Computed values

triclinic C14H14N4O4 [P-1, No. 2] ((100) in-plane biaxial strain of +1.5%) was studied in PET-OMAD-S+D3(BJ) (machine-learned potential), where its volume equals 9.0 Å³ per atom. Experimentally, unstrained C14H14N4O4 (P-1) has a volume of 9.93 Å³/atom (298 K, diffraction).
cubic BaSrNiSbO6 [F-43m, No. 216] ((001) in-plane biaxial strain of -2%) was studied in PBEsol, where its volume equals 12.0 Å³ per atom.
Within PET-OMat-S (machine-learned potential), cubic NbNi2 [Fd-3m, No. 227] ((001) in-plane biaxial strain of +0.8%) is found to have a volume of 13.1 Å³ per atom.
tetragonal CSe2 [P42/mnm, No. 136] (P = 0.5 GPa, initial space group P42/mnm) was studied in HSE06+D3, where its volume equals 31.4 Å³ per atom.